Computed values

Neutral S on the Se site (site 1 of 2) in Zn2SeS (P3m1) (supercell size: 32 atoms) was studied in HSE06@PBE, where its theoretical largest energy gap near the Fermi level equals 2.568 eV and its theoretical energy gap between occupied and unoccupied states equals 2.568 eV. InGaS3 (R32) was studied in PBE0@PBE, where its theoretical largest energy gap near the Fermi level equals 1.827 eV. Experimentally, InGaS3 (P61) has a band gap of 2.73 eV (imaging spectroscopic ellipsometry). Within PBEsol, HfO2 (P42/nmc) (ε_biaxial = -2%, strain plane (001)) is found to have a theoretical largest energy gap near the Fermi level of 4.572 eV and a theoretical energy gap between occupied and unoccupied states of 4.572 eV. When HfO2 (phase not stated) is measured, the band gap is 5.6 eV (approximate, gate dielectric). SiGe (Pmma) ((100) biaxial strain ε = -1.2% (a {110} plane of the underlying cubic structure)) was studied in PBE0@PBE, where its theoretical largest energy gap near the Fermi level equals 1.478 eV and its theoretical energy gap between occupied and unoccupied states equals 1.478 eV. Experimentally, Si0.5Ge0.5 (alloy, amorphous) has an optical gap of 1.43 eV (film, hydrogenated a-Si,Ge:H, about 50 at.% Ge, magnetron sputtered, Tauc plot). Within HSE06@PBE, a Sn-for-Zr substitution (site 1 of 2) in HfZr3O8 (Amm2) (on 1 of 6 sublattice sites) is found to have a theoretical largest energy gap near the Fermi level of 5.644 eV and a theoretical energy gap between occupied and unoccupied states of 5.644 eV. Within PBEsol+D3(BJ), a N-for-O substitution (site 2 of 2) in CdZnSiO4 (I212121) (on 1 of 16 sublattice sites) is found to have a theoretical largest energy gap near the Fermi level of 0.907 eV and a theoretical energy gap between occupied and unoccupied states of 0.907 eV. Within HSE06, Pb substituting for Al in AlN (R3m) (under +2.25% of biaxial strain in the (111) plane, 1 in 16) is found to have a theoretical largest energy gap near the Fermi level of 2.497 eV, a theoretical energy gap between occupied and unoccupied states of 0.858 eV, a total magnetic moment per cell of 0.981 Bohr magnetons and a highest spin moment of any atom of 0.161 Bohr magnetons. As measured, undoped AlN (wurtzite, P63mc) has a band gap of 6.2 eV (298 K). A Ta-for-Nb substitution in a sheet of NbReS4 (Ta doping level: 16.7%) was studied in HSE06@PBE, where its theoretical largest energy gap near the Fermi level equals 1.969 eV and its theoretical energy gap between occupied and unoccupied states equals 1.969 eV. A Te-for-Cl substitution in SiS2-type BeCl2 (Te doping level: 25%) was studied in MS2, where its theoretical largest energy gap near the Fermi level equals 3.734 eV and its theoretical energy gap between occupied and unoccupied states equals 1.094 eV. A Ga-for-Al substitution (site 2 of 2) in In2AlN3 (P3m1) (on 1 of 6 sublattice sites) was studied in PBE, where its theoretical largest energy gap near the Fermi level equals 0.210 eV and its theoretical energy gap between occupied and unoccupied states equals 0.210 eV. Within r2SCAN, CrF3 (R-3c) is found to have a theoretical largest energy gap near the Fermi level of 2.260 eV and a theoretical energy gap between occupied and unoccupied states of 2.260 eV. A neutral Cd-site vacancy in CdZnSn2O6 (R3) (supercell size: 40 atoms) was studied in PBEsol, where its theoretical largest energy gap near the Fermi level equals 1.396 eV and its theoretical energy gap between occupied and unoccupied states equals 0.000 eV. N substituting for C (site 5 of 5) in SiC (P3m1) (1 in 20) was studied in PBE, where its theoretical largest energy gap near the Fermi level equals 1.593 eV and its theoretical energy gap between occupied and unoccupied states equals 0.000 eV. Experimentally, undoped SiC (4H, P63mc) has a band gap of 3.25 eV (indirect). A neutral interstitial C atom in rutile (TiO2) (supercell size: 24 atoms) was studied in LDA, where its theoretical largest energy gap near the Fermi level equals 1.526 eV and its theoretical energy gap between occupied and unoccupied states equals 0.000 eV. Measurements on undoped TiO2 (rutile, P42/mnm) find a band gap of 3.0 eV (bulk). A N-for-O substitution (4-fold site) in SnSiO4 (Cmmm) (12.5% N-doped, +3% (010) epitaxial strain ({110} in tetragonal indexing)) was studied in HSE06@PBE, where its theoretical largest energy gap near the Fermi level equals 2.685 eV, its theoretical energy gap between occupied and unoccupied states equals 2.685 eV, its total magnetic moment per cell equals 1 Bohr magnetons and its highest spin moment of any atom equals 0.316 Bohr magnetons. A neutral interstitial Cu atom in K2NiF4-type Sr2MnO4 (supercell size: 28 atoms) was studied in HSE06, where its theoretical largest energy gap near the Fermi level equals 0.473 eV, its theoretical energy gap between occupied and unoccupied states equals 0.000 eV, its total magnetic moment per cell equals 1 Bohr magnetons and its highest spin moment of any atom equals 3.488 Bohr magnetons. Within HSE06, layered perovskite K2MnF4 is found to have a theoretical largest energy gap near the Fermi level of 4.758 eV, a theoretical energy gap between occupied and unoccupied states of 4.758 eV and a highest spin moment of any atom of 4.216 Bohr magnetons. As measured, it has an ordered moment of 4.54 μB (K2NiF4 type, single crystal, for Mn, 4.2 K, neutron scattering). Within PBEsol, Ga2InP2As (Cm) is found to have a theoretical largest energy gap near the Fermi level of 0.675 eV and a theoretical energy gap between occupied and unoccupied states of 0.675 eV. Within HSE06, a Ta-for-Hf substitution (site 1 of 2) in Hf2Si3C5 (Cm) (on 1 of 6 sublattice sites) is found to have a theoretical largest energy gap near the Fermi level of 0.430 eV, a theoretical energy gap between occupied and unoccupied states of 0.000 eV, a total magnetic moment per cell of 1 Bohr magnetons and a highest spin moment of any atom of 0.185 Bohr magnetons. Within PBEsol0, a neutral O-site vacancy (next to 5 Na and 1 Pb) in Na2PbO2 (P212121) (supercell size: 40 atoms) (remark: doubtful) is found to have a theoretical largest energy gap near the Fermi level of 2.048 eV. Within HSE06, a neutral Nb-site vacancy in ferroelectric LiNbO3 (supercell size: 40 atoms) is found to have a theoretical largest energy gap near the Fermi level of 1.344 eV, a theoretical energy gap between occupied and unoccupied states of 0.177 eV, a total magnetic moment per cell of 5 Bohr magnetons and a highest spin moment of any atom of 0.901 Bohr magnetons. As measured, undoped LiNbO3 (R3c) has an optical gap of 3.79 eV. Within HSE06@PBE, a P-for-O substitution in sinoite (Si2N2O) (P doping level: 25%) is found to have a theoretical largest energy gap near the Fermi level of 3.123 eV, a theoretical energy gap between occupied and unoccupied states of 1.964 eV, a total magnetic moment per cell of 1 Bohr magnetons and a highest spin moment of any atom of 0.295 Bohr magnetons. A neutral N vacancy (site 3 of 4) in In3AlN4 (Pm) (32-atom cell) was studied in r²SCAN+rVV10, where its theoretical largest energy gap near the Fermi level equals 1.615 eV and its theoretical energy gap between occupied and unoccupied states equals 0.000 eV. Within HSE06+D3(BJ)-ATM, LiOH (P4/nmm) is found to have a theoretical largest energy gap near the Fermi level of 6.216 eV and a theoretical energy gap between occupied and unoccupied states of 6.216 eV.